Computed values

| Crystal | Symmetry | System | Method | Remark | Volume [Å³/atom] | observed |
|---|---|---|---|---|---|---|
| Ta3Ru4Ti | I4/mmm, tetragonal | - | PBEsol | - | 15.2 | - |
| ordered Cs0.2Na0.8Cl | Immm, orthorhombic | - | r²SCAN | - | 26.9 | - |
| Ta2V3W | R-3m, rhombohedral | - | PBEsol | - | 15.2 | - |
| cubic titanium trialuminide | - | - | PBEsol | - | 15.4 | - |
| Mn3Si | Pm-3m | - | TM | - | 11.2 | Mn3Si (Fm-3m): volume = 11.67 Å³/atom (diffraction) |
| C6H3I2NO3 | P-1, triclinic | - | r2SCAN+D3(BJ) | - | 14.4 | volume = 14.42 Å³/atom (120 K, diffraction) |
| FeIr3 | P63/mmc, hexagonal | - | PET-OMat-S (machine-learned potential) | not the ground state | 13.9 | - |
| CoCuAl2 | I4/mmm, tetragonal | uniaxial strain ε = -1% along [110] | TM | - | 11.9 | - |
| In6PBi2Sb3 | Cm, monoclinic | - | vdW-DF-cx | - | 34.9 | - |
| In2Ga3P4Sb | R3m, rhombohedral | - | PET-MAD-S 1.6 (machine-learned potential) | - | 24.1 | - |
| Pb4SnSe3Te2 | R3m, rhombohedral | -1.5% biaxial strain parallel to (11-20) | PET-OMat-S (machine-learned potential) | - | 31.1 | - |
| Y5ScIn2O2 | Amm2, orthorhombic | - | MACE-MPA-0 (machine-learned potential) | - | 22.0 | - |
| IrAgCu2Al4 | P3m1, trigonal | uniaxial strain ε = +0.8% along [0001] | r²SCAN | - | 15.0 | - |
| platinum monosulfide | P42/mmc, tetragonal | - | WC | - | 18.4 | volume = 18.36 Å³/atom (diffraction) |
| DyCuPb | P63mc | - | HSE12 | doubtful: the cell isn't fully relaxed | 22.5 | - |
| PuIn3 | P4/mmm | - | MACE-MPA-0 (machine-learned potential) | not the ground state | 25.4 | - |
| SrCaSe4 | P4/nbm | - | revTPSS | - | 26.0 | - |
| ReCr5 | Cmmm, orthorhombic | - | SevenNet-l3i5 (machine-learned potential) | - | 12.2 | - |
| LuZnSbO | P4/nmm, tetragonal | - | MACE-MPA-0 (machine-learned potential) | doubtful: it relaxed to a cell whose proportions differ from the given one's by over 8% | 19.3 | - |
| germanium | R-3m, rhombohedral | - | LDA | - | 18.5 | Ge (Fd-3m): volume = 22.63 Å³/atom (diffraction) |
| GeTeF6 | R-3, rhombohedral | at 10 gigapascals | r²SCAN | - | 13.0 | - |
| Zr6PdSe2 | P-62m | - | r²SCAN | - | 20.1 | - |
| Ti3VN4 | Cmmm, orthorhombic | -0.75% biaxial strain parallel to (001) | GFN1-xTB (tight binding) | - | 8.5 | - |
| C6H5ClN2 | P-1, triclinic | - | rVV10 | - | 11.3 | volume = 12.61 Å³/atom (123 K, diffraction) |